DFT results

crystal, symmetry, system, expt., functional, volume [Å³/atom]
C40 chromium disilicide, -, uniaxially strained by +0.5% along [0001], unstrained CrSi2 (P6422): volume = 12.02 Å³/atom (diffraction), r²SCAN, 11.6
cubic perovskite PbMoO3, "Pm-3m, cubic", -, -, r²SCAN, 12.8